Calculated properties

Formula  Space group  Case  Functional  Remark  Result  observed
cubic rubidium aluminum oxide (RbAlO$_2$)  Fd$\bar{3}$m  -  GGA-PBE  -  lattice parameter a 8.115 Å; density 3.591 g/cm³; mean nearest-neighbor separation 2.159 Å; shortest Al–neighbor distance in the first coordination shell 1.757 Å; longest Al–neighbour distance in the first coordination sphere 1.757 Å  a = 7.91 Å (diffraction)
trigonal CaMg$_2$Bi$_2$ intermetallic  P$\bar{3}$m1  -  B3LYP  -  computed energy band gap 1.7 eV  -
Pt2PdCoSi4  Pm  -  PET-OMat-S (machine-learned potential)  -  formation energy -0.6 eV/atom  -
TiW2N3  I4/mmm  -  GGA-PBEsol  -  atomic volume 10 Å3/atom  -
hexagonal calcium zinc oxide (Ca$_5$ZnO$_6$)  P$\bar{6}$m2  ε$_{biax}$ = +3% in the (0001) plane  HSE06@PBE  -  computed smallest direct gap 3.896 eV  -
rhombohedral lanthanum manganese iron oxide (La$_2$MnFeO$_6$)  R$\bar{3}$  -  PET-OMat-S (machine-learned potential)  not the ground state  minimum optical phonon frequency ω$_{min}$ at the Γ point (imaginary modes negative) -373.2 cm-1  -
trigonal ordered In$_{0.5}$Al$_{0.5}$As  P3m1  -  r²SCAN  -  atomic volume 26 Å3/atom  -
RbAg2FeO3  Pnma  -  r²SCAN  -  maximum local spin moment 3.870 Bohr magnetons  -
tetragonal platinum telluride (PtTe)  P4$_2$/mmc  -  GGA-PBEsol  -  atomic volume 26 Å3/atom  PtTe (P63/mmc): volume = 19.93 Å³/atom (diffraction)
Ca2TiSnO6  P4/mmm  at 3 GPa  GGA-PBE  -  hole effective mass (harmonic mean over directions) 1.189 m_0  -
cubic lead chloride (PbCl$_2$)  Fm$\bar{3}$m  -  GGA-PBE  -  effective mass of electrons 0.48 m_0  -
fluorite-type PtAl2  Fm-3m  -  PET-OMat-S (machine-learned potential)  -  isotropic shear modulus μ (Hill approximation) 20.01 GPa; VRH Young's modulus 57.13 GPa; C11 151.0 GPa; C12 122.6 GPa; C44 25.22 GPa; polycrystalline Poisson's ratio ν (Hill average) 0.428  -
tetragonal Li1 P1 S4 Zn1  I$\bar{4}$  ε$_{biax}$ = -4.5% in the (001) plane  SevenNet-l3i5 (machine-learned potential)  -  atomic volume 21 Å3/atom  unstrained Li1 P1 S4 Zn1 (I-4): volume = 20.96 Å³/atom (diffraction)
orthorhombic magnesium zinc selenide (MgZn$_2$Se$_3$)  Immm  -  PBE+D3  -  formation energy -0.7 eV/atom  -
GaGe2SbS5  -  sheet  GGA-PBEsol  doubtful  IP 5.2 eV  -
vacancy-ordered double perovskite K$_2$TiCl$_6$  Fm$\bar{3}$m  [110] axis strained uniaxially by -1.6%  GGA-PBEsol  -  density 2.471 g/cm³; mean nearest-neighbor separation 2.565 Å; shortest Ti–neighbor distance in the first coordination shell 2.329 Å; longest Ti–neighbour distance in the first coordination sphere 2.338 Å; average Poisson strain 0.443 %  unstrained K2TiCl6 (Fm-3m): density = 2.4 g/cm³ (298 K)